LiTaSiO5 (P21/c): theory against experiment

Volume: calculated: r²SCAN+rVV10 11.84 Å³/atom; DFT-r2SCAN 11.94 Å³/atom | expt.: 11.91 Å³/atom (diffraction)